First-principles data

| Crystal | Space group | System | experimental value | Method | Remark | Result |
|---|---|---|---|---|---|---|
| B<sub>3</sub>Sb<sub>2</sub>As | Imm2 | - | - | DFT-r2SCAN | - | formation energy 0.22 eV per atom |
| Mg-Ag compound MgAg<sub>6</sub> | I4/mmm | under uniaxial strain of +0.5% in the [100] direction | - | DFT-PBEsol | - | density of states within about 0.2 eV of the Fermi level 0.281 states/eV per atom; energy relative to the unstrained cell 0.084 meV/atom; uniaxial stress, positive in tension 0.207 GPa |
| Ga<sub>3</sub>NPAs | P3m1 | - | - | DFT-PBEsol | - | density of states within about 0.2 eV of the Fermi level 0.085 states/eV per atom |
| Ni-Pd-Sn compound Ni<sub>2</sub>PdSn | Fm-3m | - | - | DFT (LDA) | - | lowest optical phonon at the zone centre (negative if imaginary) 162.0 cm⁻¹ |
| AuGeN | P6<sub>3</sub>mc | - | - | PET-OMat-S (machine-learned potential) | doubtful: it relaxed to a cell whose proportions differ from the given one's by over 8%; without LO-TO splitting | highest zone-center phonon 624 cm⁻¹ |
| HfSn3Se8 | Pm-3m | at 4 GPa | - | DFT-PBEsol | - | density of states within about 0.4 eV of the Fermi level 0.686 states/eV per atom |
| 2H-tungsten(IV) selenide | P6<sub>3</sub>/mmc | +3.6% isotropic strain within the (0001) plane | unstrained WSe2 (P63/mmc): refractive index 4.5 | PBE+D3(BJ) | doubtful | mean electronic relative permittivity 13.59; long-wavelength refractive index (mean over directions) 3.686 |
| NaMgBi | P4/nmm | - | - | PET-OMAD-S (machine-learned potential) | without LO-TO splitting | highest zone-center phonon 251 cm⁻¹ |
| hafnium monosilicide | Cmmm | - | HfSi (Pnma): formation enthalpy -34 kcal/mol (298 K, listed as formation energy) | DFT-PBE | - | formation energy -0.45 eV per atom |
| 1T-platinum(IV) selenide | - | - | a = 3.72, c = 5.06 Å (CdI2 type (C6)), density 9.53 g/cm³ | PBE+D3(BJ) | - | lattice constant a 3.771 Å; lattice constant c 4.818 Å; density 9.878 g/cm³; mean distance to the nearest neighbour 2.526 Å; shortest distance from Se to its first shell of neighbours 2.526 Å; longest distance from Se to its first shell of neighbours 2.526 Å |
| EuGe<sub>6</sub>C<sub>8</sub> | Imm2 | - | - | PBE+U | - | computed gap between filled and empty bands at the mesh's k-points, which can be wider than the band gap (0 if under 0.1 eV) 0.00 eV |
| vanadium iridium nickel silicide (V<sub>2</sub>IrNiSi<sub>2</sub>) | R3m | - | - | PET-OMat-S (machine-learned potential) | without LO-TO splitting | highest zone-center phonon 355 cm⁻¹ |
| NiAs-type NiTe | P63/mmc | +1% biaxial strain in the (0001) plane | unstrained NiTe (P63/mmc): volume 18.15 Å³/atom (diffraction) | MACE-MPA-0 (machine-learned potential) | - | volume 19.0 Å³ per atom |
| Mg<sub>3</sub>Sb<sub>2</sub>As<sub>2</sub>P<sub>2</sub> | Cmm2 | under uniaxial strain of -0.5% in the [010] direction | - | DFT-PBEsol | - | density of states within about 0.2 eV of the Fermi level 0.254 states/eV per atom; energy relative to the unstrained cell 0.089 meV/atom; uniaxial stress, positive in tension -0.158 GPa |
| copper aluminum gallium oxide (Cu<sub>4</sub>AlGa<sub>3</sub>O<sub>8</sub>) | P-3m1 | - | - | DFT-PBEsol | - | volume 10.7 Å³ per atom |
| scandium indium nitride (Sc<sub>3</sub>InN<sub>4</sub>) | C2/m | - | - | DFT-PBE | - | electron effective mass 0.48 electron masses |